Computed values

calcite-type cadmium carbonate by DFT-r2SCAN => theoretical E_gap 3.47 eV
PdTeI (P42/mmc) by r2SCAN+rVV10 => E_f -0.34 eV/atom
Sc3SiN2 (P63/mmc) by r2SCAN, for the best-conducting or the mean polarisation (remark: above a zero of ε1 at 3.24 eV that is too damped to count) => lowest plasmon excitation energy (polarization-averaged or polarized along the best-conducting direction) 13.95 eV
NdPdBr (P-3m1) by r2SCAN+rVV10 (remark: 4f moments left out) => net magnetization 0.00 μB/atom
SnSr2S4 (Pnma) by DFT-HSE06 => mean atomic volume 30.7 A^3/atom; vs expt.: SnSr2S4 (Ama2): volume 26.61 Å³/atom (diffraction)
ilmenite magnesium metastannate by r2SCAN+rVV10 => mass density 5.67 g cm⁻³, energy above the convex hull of competing phases 5 meV/atom, energy of cohesion 5.14 eV/atom
TlPdLa (P-62m) by DFT-r2SCAN => K_0 79 GPa
Y3Te2S2 (C2/m) by DFT-r2SCAN => E_f -2.02 eV/atom
Ni8MnMg3 (R3m) by DFT-r2SCAN => E_f -0.16 eV/atom
GaAuZnS3 (P1) by HSE06 with spin-orbit coupling where it matters, over all directions => conduction-band effective mass 0.28 mₑ
zinc-blende CuCl (F-43m), (110) surface by DFT-r2SCAN => specific surface energy 0.07 J/m²
Zn2GeS4 (I-42m) by DD-r2SCANH with spin-orbit coupling => E_g^dir − E_g (DD-r2SCANH) 0.00 eV
Ag2S3 (Fdd2) by TASK => theoretical TASK lowest direct band gap minus fundamental band gap 0.06 eV
Ni2Co3Y (P6/mmm), (30-31) facet by DFT-r2SCAN => work function 3.90 eV
BeCd3S4 (I-42m), temperature: 300 by DFT-HSE06 => largest eigenvalue of the κ_l tensor at 300 K (HSE06 + BTE) 7.60 W m-1 K-1, average lattice thermal conductivity without isotope scattering at 300 K from the Boltzmann transport equation using HSE06 7.63 W m-1 K-1, 4ph share of the total scattering rate of heat-carrying phonons at 300 K (HSE06 phonon BTE) 12.7 %, phonon mean free path at 50% cumulative lattice thermal conductivity at 300 K (BTE, HSE06) 167.4 nm, κ_L along a at 300 K (HSE06, BTE) 7.60 W m-1 K-1, lattice thermal conductivity κ_b at 300 K from HSE06 BTE calculations 7.60 W m-1 K-1
Sc2O (I41/amd) by DFT-PBEsol => G 69 GPa, E-modulus 174 GPa